Ta3Ti3N7 in #1; DFT-PBEsol; volume: 10 Å³/atom
Cd3PrP3 in #194; DFT-r2SCAN; volume: 24 Å³/atom [experiment: volume = 23.51 Å³/atom (diffraction)]
Al2NiSc in #63; DFT-r2SCAN; volume: 16 Å³/atom
InBe2LiTe4 in #121; DFT-HSE06; volume: 27 Å³/atom
YBiZrO5 in R3m; r2SCAN+rVV10; volume: 13 Å³/atom
NbBa2SbO6 in #146; DFT-r2SCAN; volume: 16 Å³/atom
VO2 in Pbcn; DFT-r2SCAN; volume: 10 Å³/atom [experiment: VO2 (P21/c): volume = 9.84 Å³/atom (diffraction)]
Al2ZnCsAs3 in #131; DFT-r2SCAN; volume: 25 Å³/atom
RbBa4(AsO4)3 in P63; r2SCAN0; volume: 19 Å³/atom
Pt2Ni2ZnCdO8 in #20; r2SCAN+U; volume: 12 Å³/atom
AlCaLiSb2 in #156; DFT-HSE06; volume: 26 Å³/atom
PtNiS2 in #84; DFT-r2SCAN; volume: 16 Å³/atom
CuSrF4 in #140; r2SCAN+U; volume: 14 Å³/atom [experiment: volume = 14.16 Å³/atom (diffraction)]
Ti3Ca2O8 in #12; DFT-r2SCAN; volume: 12 Å³/atom
BiRbCs2Te3 in #62; r2SCAN+rVV10; volume: 50 Å³/atom
Hg2BaAs2 in #141; DFT-r2SCAN; volume: 33 Å³/atom
Hf3ScN4 in #65; DFT-r2SCAN; volume: 12 Å³/atom
Sc2Cu3YS6 in #146; DFT-r2SCAN; volume: 19 Å³/atom
Sn2HfPb3O9 in #147; r2SCAN+rVV10; volume: 16 Å³/atom
Fe3Mg2Si3N8 in #5; DFT-r2SCAN; volume: 11 Å³/atom
LaTh3C2N2 in R-3m; DFT-r2SCAN; volume: 19 Å³/atom
Hg2K in #191; DFT-r2SCAN; volume: 31 Å³/atom [experiment: Hg2K (Imma): volume = 30.55 Å³/atom (diffraction)]
W15O50P2 in #148; DFT-r2SCAN; volume: 16 Å³/atom
Ni3Cs6Sb2P4 in #63; DFT-r2SCAN; volume: 33 Å³/atom